Computed values

SnSi2O6 (C2) by GW (G0W0 from PBE) → calculated electronic band gap 6.08 eV
sodium tetrachloroindate (R-3m) by revPBE → calculated electronic band gap 1.73 eV
CSi5 (P3m1) by revPBE → calculated electronic band gap 0.00 eV
C$_2$GePb$_3$ (P3m1) by WC → calculated electronic band gap 0.00 eV
AsB$_2$N (R3m), on the lattice of B2NP by RPBE → calculated electronic band gap 0.00 eV
Cd$_4$Pb$_2$S$_3$Se$_3$ (P3m1) by DFT-PBE → calculated electronic band gap 1.10 eV
HgPbSSe (P3m1), at 2 GPa by HSE06@PBE (remark: doubtful: the step to a band edge, which was taken from another method's bands, may not hold here) → calculated electronic band gap 0.90 eV
HfS$_2$Se$_2$Zr (P-3m1), +2% uniaxial strain along [1-100] by HSE06@PBE → calculated electronic band gap 0.99 eV
Bi2Se3 (C2/c) by HSE06@PBE → calculated electronic band gap 0.99 eV; vs measured: Bi2Se3 (tetradymite type, R-3m): band gap 0.28 eV
half-Heusler GePtTi by DFT-HSE06 → calculated electronic band gap 1.66 eV
Pb$_6$S$_7$Sn (R-3) by DFT-PBE → calculated electronic band gap 0.42 eV
HfSiO4 (P321) by PBE0 → calculated electronic band gap 6.97 eV; vs measured: HfSiO4 (amorphous): band gap 6.0 eV
GeSc$_2$Se$_2$Te$_2$ (R-3m), at 3 GPa by DFT (LDA) → calculated electronic band gap 0.00 eV
Ge$_2$SSe (Pmn2$_1$), -1.5% biaxial strain in the (010) plane by PBE0@PBE → calculated electronic band gap 1.57 eV; vs measured: unstrained Ge2SSe (alloy, Pnma): band gap 1.38 eV (polarised absorption and photoreflectance)
elemental antimony (Pm-3m) by revPBE → calculated electronic band gap 0.00 eV; vs measured: Sb (amorphous): band gap 0.1 eV
LaYO3 (P3m1), at 5 GPa by WC → calculated electronic band gap 4.03 eV
CoOTeZn (R3m) by optB86b-vdW → calculated electronic band gap 0.00 eV
Ca$_5$CdO$_6$ (Cm) by PBE0+D4 → calculated electronic band gap 4.51 eV
CaTiO3 (R3m) by GLLB-SC → calculated electronic band gap 4.49 eV; vs measured: CaTiO3 (orthorhombic perovskite, Pnma): band gap 3.62 eV (powder, 300 K, UV-vis diffuse reflectance)
tetragonal potassium hexabromostannate(IV) (P4/mnc), +2% uniaxial strain along [100], other dimensions held by HSE06@PBE → calculated electronic band gap 2.59 eV
In4Al2N3P3 (Cm) by DFT (LDA) → calculated electronic band gap 0.00 eV
anhydrite (CaSO4) (Cmcm), -3% biaxial strain in the (010) plane by HSE06@PBE → calculated electronic band gap 8.34 eV
strontium zirconium oxide (Cm), on the lattice of CaZrO3 by HSE06@PBE → calculated electronic band gap 5.00 eV
Ga$_2$InO$_6$Y (R3) by DFT-r2SCAN → calculated electronic band gap 3.16 eV